First-principles data

According to DFT (PBE), Zr3Si3N8 [R3] (remark: doubtful: it includes the strain energy of another functional's geometry) has a formation enthalpy of -1.08 eV atom⁻¹.

According to DFT (PBEsol), AlGaAs2 [Cm] has a unit cell dimension a of 14.91 Å, a lattice parameter b of 4.015 Å, a lattice parameter c of 9.579 Å, a mass per unit volume of 4.451 g/cm^3 and an average nearest-neighbor distance ⟨dNN⟩ of 2.459 Å.

According to DFT (PBE), Mn6Au8Zn15 [Fm-3m] has a net spin moment of 0.75 μB per atom.

According to DFT (PBEsol), Pb7SeTe6 [C2/m] has a theoretical minimum direct band gap of 0.555 eV.

As measured, In0.5Al0.5P (alloy, F-43m) has a smallest direct gap of 2.69 eV (film, 5 K). At the HSE06@PBE level, ordered In0.5Al0.5P [Cm] shows a theoretical minimum direct band gap of 2.410 eV.

According to GFN1-xTB (tight binding), TaWTi6C8 [P2/m] (-0.75% uniaxial strain along [010]) has an average volume per atom of 9.4 Å³ per atom.

At the DFT-LDA level, MnFe5Se6 [P-3m1] (-1.2% biaxial strain in the (0001) plane) shows an electronic DOS in a window of about ±0.4 eV centered on the Fermi energy of 1.022 states/eV per atom, a degree of spin polarisation around EF of -2.58 %, a maximum atom-resolved spin moment of 2.340 Bohr magnetons and a mean in-plane normal stress in the tension-positive convention of -3.105 GPa.

According to AM05, NbSiC2 [P3m1] has an average volume per atom of 12.2 Å³ per atom.

According to DFT (PBE), Au3InSn [P2/m] has an electronic DOS in a window of about ±0.2 eV centered on the Fermi energy of 0.296 states/eV per atom.

According to PET-OMat-S (machine-learned potential), RuCoNi2Si8 [P4/mmm] has a lowest ω_opt(Γ) (< 0 if imaginary) of 145.0 cm-1.

Measurements on unstrained SiC (4H, P63mc) find a = 3.08 Å (may contain about 1 at% Al, X-ray diffraction) and a density of 3.2 g/cm³. According to DFT-LDA, 4H-silicon carbide [P63mc] (+1.5% biaxial strain in the (0001) plane) has a unit cell dimension a of 3.112 Å, a lattice parameter c of 10.01 Å, a mass per unit volume of 3.173 g/cm^3, an average nearest-neighbor distance ⟨dNN⟩ of 1.888 Å, a min. C–1NN distance of 1.885 Å and a longest center-to-vertex distance in the C coordination polyhedron of 1.900 Å.

At the PBE+U level, NaVFeF7 [Cmcm] shows a net spin moment of 0.00 μB per atom.

According to DFT (PBEsol), α-tantalum hemicarbide (-0.5% biaxial strain in the (0001) plane) has a lowest ω_opt(Γ) (< 0 if imaginary) of 129.6 cm-1.

According to PBE+D3(BJ), CdHgCl2Br2 [P21/m] (+0.8% uniaxial strain along [010]) has a longest center-to-vertex distance in the Cd coordination polyhedron of 2.800 Å and an average strain perpendicular to the loading direction of -0.276 %.

At the DFT (PBEsol) level, barium hydride [Pnma] shows a lowest ω_opt(Γ) (< 0 if imaginary) of 59.90 cm-1 and an ε∞ (isotropic average) of 4.586.

According to DFT (PBEsol), thortveitite-type zinc pyrovanadate has a theoretical VBM–CBM gap of 1.94 eV.